Calculated properties

| crystal | space group | case | functional | remark | theoretical band gap [eV] | experiment |
|---|---|---|---|---|---|---|
| orthorhombic Rh2B | Pnma, no. 62 | - | HISS+SOC | - | 0.0 | - |
| cubic Ce2SO3 | Pn-3m, no. 224 | - | mTASK | - | 1.8 | - |
| HfTiNbN3 | P3m1 | (11-20) surface, 9.3 Å film | MS0 | - | 0.0 | - |
| orthorhombic SrYAgSTe2 | Cmcm, no. 63 | (010) surface plane, 21.4 Å film | DFT (r2SCAN) | - | 1.4 | - |
| orthorhombic NbVN2 | Imm2, no. 44 | (100) surface plane, 7.1 Å film | DFT (PBEsol) | - | 0.0 | - |
| tetragonal dilead molybdate | I4mm, no. 107 | - | ωB97X | - | 7.9 | Pb2MoO5 (C2/m): band gap 4.25 eV (single crystal, optical absorption edge) |
| triclinic Ti4Nb2Mo | P-1, no. 2 | (001) surface plane, 12.1 Å film | DFT (r2SCAN) | - | 0.0 | - |
| tetragonal Mg2ZrRh | I4/mmm, no. 139 | (100) surface plane, 8.6 Å film | hybrid DFT (HSE06) | - | 0.0 | - |
| low cristobalite (silica) | - | (101) surface plane, 12.3 Å film | HISS | - | 8.5 | bulk SiO2 (phase not stated): band gap 9.0 eV (300 K) |
| orthorhombic Ti3TaNb2GeSi2 | Amm2, no. 38 | - | DFT (r2SCAN) | - | 0.0 | - |
| tetragonal YCo4Sn2Ge4 | I-42m, no. 121 | - | HSE12s | - | 0.0 | - |
| KSmS2 | R-3m | - | hybrid DFT (HSE06) | doubtful: the run may have ended in a false, metastable or unconverged electronic or spin state | 0.0 | - |